Computed values

| Crystal | Symmetry | Case | Theory | Remark | Result | measured |
|---|---|---|---|---|---|---|
| Al₂Sr₃O₆ | I4/mmm | (001)-plane biaxial strain: +1.6% | DFT (r2SCAN) | - | lattice constant a 3.811 Å; lattice constant c 20.05 Å; density 4.708 g/cm³; mean distance to the nearest neighbour 2.043 Å; shortest distance from O to its first shell of neighbours 1.787 Å; longest distance from O to its first shell of neighbours 1.940 Å | - |
| CuMo₃ | Immm | - | DFT (r2SCAN) | - | resistivity at 300 K 25.4 μΩ cm | - |
| HfRh2Cu | P4/mmm | - | DFT (PBEsol) | - | bulk modulus 215 GPa | - |
| HfW2C2 | Immm | on the lattice of TiW2C2 | HSE12s+SOC | - | calculated band gap 0.00 eV | - |
| ZnPbCdMgSe₄ | I4̄ | ε_[110] = +2%, uniaxial | vdW-DF2 | - | energy relative to the unstrained cell 0.726 meV/atom; uniaxial stress, positive in tension 0.364 GPa | - |
| ZrCuGeSi | P4/nmm | - | DFT (PBEsol) | - | resistivity at 300 K 20.5 μΩ cm | - |
| ordered CaAuAs₀.₂₅P₀.₇₅ | Fmm2 | - | DFT (r2SCAN) | - | density 7.205 g/cm³; mean distance to the nearest neighbour 2.677 Å; lattice constant a 8.225 Å; lattice constant b 8.500 Å; lattice constant c 14.72 Å; mean distance from As to its 3 nearest neighbours 2.547 Å | - |
| Al2SSe2 | Cc | +2% biaxial strain in the (010) plane, other dimensions held | DFT (r2SCAN) | - | static dielectric constant 8.0 | - |
| ordered SrSe₀.₈Te₀.₂ | Immm | ε_[001] = +3.6%, uniaxial | DFT (PBEsol) | - | static dielectric constant 12.4 | - |
| ordered Si₀.₅Ge₀.₅C | Ama2 | - | AM05 | doubtful: it includes the strain energy of another functional's geometry | formation energy 0.80 eV/atom | - |
| LaNiAl3 | I-4m2 | - | LAK | - | density of states within about 0.2 eV of the Fermi level 0.532 states/eV per atom | - |
| ZnNaRbO₂ | C2/c | - | SevenNet-0 (machine-learned potential) | - | formation energy -1.37 eV/atom | - |
| ZrNbGa2Sb2 | P4mm | - | PET-OMat-S (machine-learned potential) | - | shear modulus (Hill average) 45.94 GPa; Young's modulus (Hill average) 118.5 GPa; elastic constant C11 126.7 GPa; elastic constant C12 81.07 GPa; elastic constant C13 76.82 GPa; elastic constant C33 124.8 GPa | - |
| AlInPdBa | R3m | - | hybrid DFT (HSE06) | - | lowest optical phonon at the zone centre (negative if imaginary) 64.09 cm⁻¹ | - |
| PbCsBr₃ | Cmcm | - | DFT (r2SCAN) | - | formation energy -1.61 eV/atom | - |
| MgBeGe2As3P | P1 | - | DFT (PBEsol) | - | volume 21.4 Å³/atom | - |
| PdAuAgIn | Pmmm | - | BLYP | doubtful: it relaxed to a cell whose proportions differ from the given one's by over 8% | density of states within about 0.2 eV of the Fermi level 0.390 states/eV per atom; mean Fermi velocity 8.159 10⁵ m/s | - |
| AlGaZn₂Ca | Imm2 | - | DFT (r2SCAN) | - | formation energy -0.38 eV/atom | - |
| Ti₆As | P3̄1m | - | DFT (LDA) | without LO-TO splitting | highest zone-center phonon 366 cm-1 | - |
| ordered Sc₀.₅In₀.₅N | P3̄m1 | - | PET-OMAD-S (machine-learned potential) | - | elastic constant C44 102.9 GPa; Poisson's ratio (Hill average) 0.240; longitudinal speed of sound in a polycrystal 7.229 km/s; transverse speed of sound in a polycrystal 4.229 km/s; elastic Debye temperature 612.5 K | - |
| ordered Ga₀.₅Al₀.₅Se₀.₅S₀.₅ | P3m1 | (0001)-plane biaxial strain: -2% | r2SCAN+D3(BJ) | - | energy relative to the unstrained cell 8.366 meV/atom; mean in-plane stress, positive in tension -2.916 GPa | - |
| A15 SnV₃ | Pm3̄n | ε_[110] = -1.5%, uniaxial | DFT (r2SCAN) | - | density of states within about 0.2 eV of the Fermi level 1.388 states/eV per atom; energy relative to the unstrained cell 0.890 meV/atom; uniaxial stress, positive in tension -0.945 GPa | - |
| ordered Ga₀.₄Al₀.₆N | R3m | -3.6% biaxial strain in (0001), no Poisson relaxation | evGW0@r2SCAN | - | calculated band gap 4.26 eV | Ga0.4Al0.6N (alloy, wurtzite, P63mc): band gap 4.72 eV (film, 295 K, optical transmission) |
| CrP | Cmcm | - | DFT (PBEsol) | - | lowest optical phonon at the zone centre (negative if imaginary) 144.1 cm⁻¹ | - |